First-principles data

DFT (PBE) run on In4PAs2Sb (Pm) (remark: doubtful: it includes the strain energy of another functional's geometry) finished: enthalpy of formation = -0.17 eV atom⁻¹
HSE06@PBE run on GeSi3 (Cm), +1.5% uniaxial strain along [100] finished: computed VBM–CBM gap = 1.02 eV
vdW-DF-cx run on InVAs2I2 (Cm) finished: magnetic moment = 0.14 μB/atom
PET-OMAD-S (machine-learned potential) run on Li7Pb2 (Cmmm) finished: volume = 18.1 A^3/atom; vs experimental value: Li7Pb2 (P-3m1): volume 18.66 Å³/atom (diffraction)
r2SCAN meta-GGA run on SnSb2Te4, ultrathin sheet finished: in-plane ⟨Y2D⟩ = 79.42 N/m
DFT (PBEsol) run on Fe2CoPd (Pmmm) finished: computed VBM–CBM gap = 0.00 eV
WC run on NiO, sheet, on the lattice of CuO finished: work function = 5.00 eV
DFT (PBEsol) run on In2GaAlO6 (P-6m2) finished: VRH shear modulus G = 83.30 GPa, E_VRH = 218.3 GPa, single-crystal elastic constant C11 = 289.4 GPa, single-crystal elastic constant C12 = 152.5 GPa, single-crystal elastic constant C13 = 136.0 GPa
rSCAN run on CdI2-type MgI2, under +2.25% shear between [1-100] and [11-20] finished: computed minimum direct band gap = 4.455 eV
PET-OMat-S (machine-learned potential) run on LiYS2 (R-3m) finished: enthalpy of formation = -1.88 eV atom⁻¹
MACE-MPA-0 (machine-learned potential) run on Co2Au2In3Al3 (Pm), +2.4% biaxial strain in (001), no Poisson relaxation finished: strain energy per atom = 14.19 meV per atom, half-trace of the in-plane stress tensor (compression negative) = 4.900 GPa
DFT (PBE) run on Sn2CGe (P-4m2) finished: computed VBM–CBM gap = 0.00 eV
DFT (PBEsol) run on SiO2 (C2221) finished: volume = 15.2 A^3/atom; vs experimental value: volume 15.08 Å³/atom (diffraction)
r2SCAN meta-GGA run on ordered Sn0.5Ge0.25Si0.25 (C2/m) (remark: doubtful) finished: density of electronic states g(E) within roughly 0.2 eV on either side of the Fermi level = 0.035 states/eV per atom
DFT (PBEsol) run on RuPdZnPb (P4mm), (001) biaxial strain, ε = -0.8% finished: volume = 15.9 A^3/atom
DFT (PBEsol) run on ZnSnNAs (R3m) finished: density of electronic states g(E) within roughly 0.2 eV on either side of the Fermi level = 0.334 states/eV per atom, average electron speed at the Fermi level = 4.315 10⁵ m/s